At the MACE-MPA-0 (machine-learned potential) level, Y12AlSn3 (P4/mmm) shows a volume of 28.6 Å³ per atom.
According to optB88-vdW, La2WO6 (Pmn21) (under biaxial strain of -0.75% in the (001) plane) has a volume of 15.1 Å³ per atom. As measured, unstrained La2WO6 (Pmn21) has a volume of 15.04 Å³/atom (298 K, diffraction).
At the DFT-PBEsol level, WCu4 (I4/m) shows a volume of 12.3 Å³ per atom.
At the MACE-MPA-0 (machine-learned potential) level, CdCoC4N4Se4 (I-4) (remark: doubtful: it relaxed to a cell whose proportions differ from the given one's by over 8%) shows a volume of 26.1 Å³ per atom.
At the PET-OMat-S (machine-learned potential) level, GeSiO4 (C2221) (+1.5% biaxial strain in the (010) plane) shows a volume of 15.7 Å³ per atom.
At the rVV10 level, Sn3Te4 (P21/c) shows a volume of 34.7 Å³ per atom.
At the PET-OMat-S (machine-learned potential) level, Cd2Hg3ZnS6 (P3m1) shows a volume of 25.6 Å³ per atom.
According to SCAN+rVV10, ZnPo (F-43m) has a volume of 30.2 Å³ per atom. Experiment gives ZnPo (F-43m) a volume of 31.39 Å³/atom (diffraction).
According to PET-OMAD-S (machine-learned potential), BeMg3S2Se2 (R3m) (under biaxial strain of -0.75% in the (10-10) plane) has a volume of 21.8 Å³ per atom.
According to rev-vdW-DF2, S8O (Pca21) (under an applied pressure of 4 GPa) has a volume of 19.1 Å³ per atom. Experiment gives S8O (Pca21) at ambient pressure a volume of 23.66 Å³/atom (diffraction).
According to PET-OMAD-S (machine-learned potential), SrPt2PbGe (P4/nmm) has a volume of 21.7 Å³ per atom.
According to optB88-vdW, Cs2CrBr6 (Fm-3m) (+1% uniaxial strain along [110]) has a volume of 31.6 Å³ per atom.